Simulation summary

DFT-PBE predicts that Zr₃Fe₄Sb₂ (zirconium iron antimonide) (space group P-62m) (remark: doubtful: it includes the strain energy of another functional's geometry) has a heat of formation of -0.29 eV atom⁻¹.

SevenNet-0 (machine-learned potential) predicts that Zr₄GaAlC₂ (zirconium gallium aluminum carbide) (space group P-6m2) has a frequency of the lowest Γ-point optical mode (negative values denote imaginary frequencies) of 48.86 cm⁻¹.

DFT-PBE predicts that Ba₃HfTi₂O₉ (barium hafnium titanium oxide) (space group P4mm) (-2.4% equibiaxial strain in (001)) has a ⟨σ∥⟩ (tension positive) of -5.066 GPa.

bond-order (force field) gives ordered Cd₀.₂₅Zn₀.₇₅Te (space group Amm2) a mean atomic volume of 29.0 Å³/atom.

DFT (LDA) predicts that ordered Sc₀.₅Al₀.₅N (space group Fd-3m) (remark: doubtful: it includes the strain energy of another functional's geometry) has a total-energy difference E − E(ordered P4/mmm) of -105.1 meV atom⁻¹.

DFT (r2SCAN) predicts that TiCs₂Br₃I₃ (space group R3m) has a mean atomic volume of 40.1 Å³/atom.

DFT (LDA) predicts that CdSiAsCl (space group P3m1) (remark: doubtful) has a DOS near EF (about ±0.2 eV) of 0.255 states/eV per atom.

DFT-PBE predicts that GaIn₇AsSb₇ (space group R3m) (uniaxial [0001] strain of +1.2%) has a mean atomic volume of 35.2 Å³/atom.

MACE-MPA-0+D3(BJ) (machine-learned potential) predicts that wurtzite CdSe has a mean atomic volume of 29.0 Å³/atom. Measurements on it find a volume of 28.05 Å³/atom (diffraction).

r²SCAN+D3(BJ) predicts that TlGaS₂ (thallium gallium sulfide) (space group P3m1) has a direction-averaged hole mass mh (harmonic mean) of 0.266 m_e.

DFT-PBE predicts that Pb₂TiZrO₆ (lead titanium zirconium oxide) (space group P4/mmm) has a mean atomic volume of 13.6 Å³/atom.

DFT-PBEsol gives NaLi₂F₃ (sodium lithium fluoride) (space group I4/mmm) (remark: doubtful: it includes the strain energy of another functional's geometry) a heat of formation of -2.81 eV atom⁻¹.